HfSe₂ (space group Pa-3, #205) by PBE+D3(BJ) => volume 23 Å³/atom
tetragonal SrTiO₃, biaxially strained by -1% in the (001) plane by MACE-MPA-0+D3(BJ) (machine-learned potential) => volume 12 Å³/atom; vs expt.: unstrained SrTiO3 (I4/mcm): volume = 11.84 Å³/atom (diffraction)
ordered GaAs₀.₅Sb₀.₅ (space group P3m1, #156), biaxially strained by +1% in the (0001) plane by PBE+D3(BJ) => volume 26 Å³/atom
Mn₃Co₅ (space group Im-3m, #229) by PBE => volume 12 Å³/atom
Au₃CuSn₄ (space group P2/m, #10), biaxially strained by -2.4% in the (010) plane by PET-MAD-S 1.6 (machine-learned potential) => volume 21 Å³/atom
SnSi3O8 (space group P2/m), -0.8% biaxial strain in the (001) plane by MACE-MPA-0 (machine-learned potential) => volume 9 Å³/atom
Sr3Nb2ZrO9 (space group P-3m1) by WC => volume 13 Å³/atom
ordered TaW₀.₅Mo₀.₅Si₄ (space group Cmm2, #35) by MACE-MPA-0 (machine-learned potential) => volume 14 Å³/atom
Ga₂AlAs₃ (space group Imm2, #44), biaxially strained by +1.5% in the (001) plane by PBE => volume 24 Å³/atom
YSc₂N₃ (space group P2/m, #10) by SevenNet-l3i5 (machine-learned potential) => volume 13 Å³/atom
YAlO₃ (space group I4/mcm, #140) by MACE-MPA-0 (machine-learned potential) => volume 10 Å³/atom; vs expt.: YAlO3 (P63/mmc): volume = 12.34 Å³/atom (diffraction)
LaB6 (space group Pm-3m), at 2 GPa by r2SCAN => volume 10 Å³/atom; vs expt.: LaB6 (Pm-3m) at ambient pressure: volume = 10.26 Å³/atom (diffraction)